DFT results

Ga$_{3}$PAs$_{2}$ in P3m1, no. 156 by GW (G0W0@LDA) -> calculated band gap 0.89 eV
c-Si by SevenNet-0 (machine-learned potential) -> V/N 20.4 Å^3/atom; vs measured: volume = 20.02 Å³/atom (298 K, diffraction)
LiBS$_{2}$ in I$\bar{4}$2d, no. 122 by PBE -> V/N 15.0 Å^3/atom
Si2GeO6 in C2 by HSE06@PBE -> calculated band gap 6.79 eV
BaFe$_{2}$As$_{2}$O$_{8}$ in R$\bar{3}$, no. 148 by PBE+U -> maximum local spin moment 3.790 μB
YCo5 in P6/mmm, +0.75% biaxial strain in the (0001) plane by PBE -> electronic DOS in a window of about ±0.2 eV centered on the Fermi energy 1.533 states/eV per atom, spin polarisation near the Fermi level -77.69 %, maximum local spin moment 1.536 μB; vs measured: unstrained YCo5 (P6/mmm): ordered moment = 1.48 μB (for Co, 290 K, neutron powder diffraction)
ScTaO4 in Pnc2 by LDA -> average electron effective mass 1.34 m0
TiGeO$_{4}$ in P2$_{1}$/c, no. 14, -4.5% [100] uniaxial strain by rev-vdW-DF2 -> V/N 10.0 Å^3/atom
CrMoN2 in P3m1, -1% uniaxial strain along [1-100] by PBE -> V/N 9.2 Å^3/atom
LiAgB$_{2}$C$_{2}$ in Imm2, no. 44 by PBEsol -> ΔE$_{f}$ 0.04 eV/atom
NiAl6 in R-3m, -3.6% biaxial strain in the (0001) plane by rev-vdW-DF2 -> calculated band gap 0.00 eV
ordered Ga$_{0.5}$Al$_{0.5}$BP$_{2}$ in Pmm2, no. 25 by PET-MAD-S 1.6 (machine-learned potential) (remark: doubtful: it includes the strain energy of another functional's geometry) -> ΔE$_{f}$ 0.32 eV/atom
InGa2Al2Sb5 in R3m, +2% biaxial strain in the (0001) plane by PBE -> lattice parameter a 4.547 angstrom, c-axis length 54.13 angstrom, mass density 4.713 g/cm³, mean nearest-neighbour (NN) spacing 2.718 angstrom, shortest center-to-vertex distance in the Al coordination polyhedron 2.690 angstrom, maximum distance from Al to its first-shell neighbors 2.755 angstrom
GeBiSbSe$_{4}$ in I$\bar{4}$m2, no. 119, at 4.5 GPa by r2SCAN -> V/N 25.2 Å^3/atom
TiNbH$_{4}$ in R$\bar{3}$m, no. 166 by PBE -> electronic DOS in a window of about ±0.2 eV centered on the Fermi energy 0.381 states/eV per atom
GeS, sheet, +1.2% biaxial strain in its plane by PBE (remark: doubtful: it relaxed to a cell whose proportions differ from the given one's by over 8%) -> average electron effective mass 0.34 m0
MnFe3N in P4/mmm, +4.5% shear strain between [001] and [110] by PBEsol -> electronic DOS in a window of about ±0.2 eV centered on the Fermi energy 1.124 states/eV per atom, spin polarisation near the Fermi level -32.53 %, maximum local spin moment 2.942 μB, energy difference ΔE with respect to the unstrained lattice 3.578 meV/atom, shear stress τ 2.410 GPa
ordered CdS$_{0.75}$Se$_{0.25}$ in C2/m, no. 12, -0.5% equibiaxial strain in (001) by PET-OMAD-S (machine-learned potential) -> V/N 20.3 Å^3/atom
RbF, sheet by WC -> calculated minimum direct band gap 4.934 eV
gamma′-Ni$_{3}$Al by PBEsol -> V/N 10.9 Å^3/atom
Ir$_{2}$ZnGa$_{2}$ in I4/mmm, no. 139 by PBE -> ΔE$_{f}$ -0.11 eV/atom
LiNiF$_{4}$ in Cmmm, no. 65 by SevenNet-0 (machine-learned potential) (remark: without LO-TO splitting) -> top zone-centre optical mode 467 cm^-1
Mg$_{2}$TiGeO$_{6}$ in R3, no. 146 by RPBE -> ΔE$_{f}$ -2.45 eV/atom
ordered HfS$_{0.5}$Se$_{1.5}$ in C2, no. 5 by PBEsol -> direction-averaged hole mass m$_{h}$ (harmonic mean) 1.962 m0
TiSiC$_{2}$ in P3m1, no. 156, ordering with P3m1 symmetry, 12% of pairs unlike by PBE -> mass density 3.512 g/cm³, mean nearest-neighbour (NN) spacing 1.948 angstrom, lattice parameter a 3.207 angstrom, c-axis length 21.22 angstrom
NiPdMn$_{2}$Co$_{4}$O$_{8}$ in C2/m, no. 12 by PBE (remark: doubtful) -> maximum local spin moment 3.600 μB
Nd6Ni16Al7 in Fm-3m by PBE -> V/N 15.8 Å^3/atom
ordered Mg$_{0.25}$Zn$_{0.75}$S$_{0.75}$Se$_{0.25}$ in R3m, no. 160, +0.5% [1$\bar{1}$00] uniaxial strain by PBE+D3(BJ) -> calculated minimum direct band gap 1.651 eV
NbMo$_{3}$S$_{8}$ in Pmm2, no. 25 by PBE+D3(BJ) -> V/N 17.5 Å^3/atom
Ca$_{2}$MgH$_{4}$P$_{2}$O$_{10}$ in P$\bar{1}$, no. 2, +1% equibiaxial strain in (001) by vdW-DF-C09 -> average electron effective mass 0.46 m0
CoCu2Al in P4/mmm by MACE-MPA-0 (machine-learned potential) (remark: without LO-TO splitting) -> top zone-centre optical mode 276 cm^-1
Ta$_{3}$Ru$_{8}$Al in R3m, no. 160 by SevenNet-0 (machine-learned potential) -> lowest zone-center optical phonon frequency (negative if imaginary) -78.70 cm^-1